{"compound": "MgCdZn₂O₄", "space_group": "Amm2, orthorhombic", "system": "substitutional Ag impurity at the Cd site, 1 of 4 replaced", "method": "DFT-PBEsol", "total spin magnetic moment of the cell [Bohr magnetons]": 1, "largest single-site spin moment (m_max) [Bohr magnetons]": 0.288}
{"compound": "GeSiO₄", "space_group": "Cmmm, orthorhombic", "system": "neutral O vacancy (next to 1 Ge and 2 Si), biaxial ε∥ = -1.5% on (001) ≡ {001}_tet, 24 atoms/cell, μi from the pure elements", "method": "DFT-PBEsol", "formation energy E_f [eV]": 4.7}
{"compound": "Nb₂AsP", "space_group": "Cm, monoclinic", "system": "substitutional Hf impurity at the Nb site (site 5 of 6), 8.33% Hf-doped", "method": "DFT-PBEsol", "a-axis length [Å]": 12.00, "b-axis lattice constant [Å]": 3.372, "cell parameter along the c axis [Å]": 10.21, "⟨dNN⟩ (dopant site, 6-fold coordination) [Å]": 2.609, "relative change in volume per atom [%]": 0.991}
{"compound": "BaSn₃", "space_group": "P6₃/mmc, hexagonal", "system": "(0001) surface, film 8.1 angstroms in thickness", "method": "DFT-PBEsol", "E_vac − EF [eV]": 3.6}
{"compound": "silver arsenide", "space_group": "P6₃/mmc, hexagonal", "system": "(0001) surface, film 7.2 angstroms in thickness", "method": "RPBE", "remark": "doubtful: it includes the strain energy of another functional's geometry", "surface formation energy [J m-2]": 0.4}
{"compound": "SiSn", "space_group": "P6₃mc, hexagonal", "system": "(101̄0) surface, H-terminated 3.7 Å slab", "method": "DFT-PBE", "ionization energy [eV]": 4.9}
{"compound": "PbWO4", "space_group": "C2/c", "system": "neutral O interstitial, 24-atom cell", "method": "hybrid DFT (HSE06)", "calculated max. energy gap near EF [eV]": 2.056, "calculated energy separation between the highest filled and lowest empty states [eV]": 1.475, "measured": "undoped PbWO4 (I41/a): band gap 4.7 eV (thermoluminescence and photocurrent)"}
{"compound": "GaAl₂B₅N₈", "space_group": "Pm, monoclinic", "method": "PET-OMAD-S (machine-learned potential)", "isotropic shear modulus μ (Hill approximation) [GPa]": 171.9, "E_Hill [GPa]": 426.1, "Poisson's ratio (Voigt–Reuss–Hill average)": 0.239, "Vickers hardness (empirical model) [GPa]": 25.96, "vL (polycrystal) [km/s]": 11.32, "shear sound speed (polycrystalline) [km/s]": 6.625}
{"compound": "MoGeSi", "space_group": "I4mm, tetragonal", "system": "(110) surface, film 11.6 angstroms in thickness", "method": "WC", "remark": "doubtful: it includes the strain energy of another functional's geometry", "surface formation energy [J m-2]": 2.1}
{"compound": "half-Heusler titanium cobalt antimonide", "method": "DFT (r2SCAN)", "a-axis length [Å]": 5.854, "crystal density [g/cm3]": 7.567, "mean nearest-neighbor separation [Å]": 2.535, "avg. distance from Co to its 8 NNs [Å]": 2.535, "measured": "a = 5.882 Å (half-Heusler, MgAgAs type, ceramic, 300 K, X-ray powder diffraction with Ge standard)"}
{"compound": "MgZnO₂", "space_group": "Pmc2₁, orthorhombic", "system": "(010) surface, film 5.6 angstroms in thickness", "method": "DFT-PBEsol", "surface formation energy [J m-2]": 1.3}
{"compound": "rutile SnO2", "space_group": "P42/mnm", "method": "HSE06@PBE", "calculated bandgap energy [eV]": 2.8, "measured": "band gap 3.6 eV (bulk)"}
{"compound": "lithium indium oxide", "space_group": "R3̄m, rhombohedral", "system": "(112̄0) surface, film 7.9 angstroms in thickness", "method": "DFT-PBEsol", "surface formation energy [J m-2]": 1.4}
{"compound": "silicon diselenide", "space_group": "Ibam, orthorhombic", "system": "substitutional Cl impurity at the Se site, 25% Cl-doped", "method": "PBE+D3(BJ)", "total spin magnetic moment of the cell [Bohr magnetons]": 1, "largest single-site spin moment (m_max) [Bohr magnetons]": 0.229}
{"compound": "Ni₄FeRu₃", "space_group": "R3̄m, rhombohedral", "method": "DFT-PBE", "density of states within about 0.4 eV of the Fermi energy [states/eV per atom]": 1.451, "spin polarisation of the electronic states near the Fermi level [%]": -12.45, "largest single-site spin moment (m_max) [Bohr magnetons]": 2.552}
{"compound": "HfSSe", "space_group": "P3m1, trigonal", "system": "neutral Cu in an interstitial position, 36-atom simulation cell", "method": "PBE+D3(BJ)", "calculated energy separation between the highest filled and lowest empty states [eV]": 0.000}